Computed values

| crystal | symmetry | case | method | remark | result | experimental value |
|---|---|---|---|---|---|---|
| thortveitite-type In2Ge2O7 | C2/m | pressure: 7.5 GPa | mBJ | - | calculated electronic band gap 4.45 eV | In2Ge2O7 (C2/m) at ambient pressure: band gap 4.43 eV |
| rock-salt TiN | Fm-3m | at 9 GPa | DFT (LDA) | - | volume 8.8 Å^3/atom | TiN (Fm-3m) at ambient pressure: volume 9.51 Å³/atom (diffraction) |
| Sr2HfSnO6 | P4/mbm | - | MACE-MPA-0 (machine-learned potential) | - | highest phonon frequency at q = 0 for the cell used in the calculation 778.4 cm-1; energy relative to the ordered I4/m structure 10.55 meV/atom | - |
| Y2GeMoS8 | I-4m2 | - | PET-OMat-S (machine-learned potential) | - | G_VRH 20.41 GPa; VRH Young's modulus 53.80 GPa; elastic constant C11 81.11 GPa; elastic constant C12 15.83 GPa; elastic constant C13 35.87 GPa; elastic constant C33 126.8 GPa | - |
| Ta2O5 | Pmmn | (100) in-plane biaxial strain of +1.5% | PW91 | doubtful | electron effective mass 0.47 m0 | - |
| Ni4Co4CN | P4/mmm | - | MACE-MPA-0 (machine-learned potential) | - | compression modulus 210 GPa | - |
| Zr2NbCN2 | P3m1 | - | PET-OMat-S (machine-learned potential) | - | E_f -1.35 eV per atom | - |
| VAgSe2 | R-3m | - | PET-OMat-S (machine-learned potential) | not the ground state | E_f -0.35 eV per atom | - |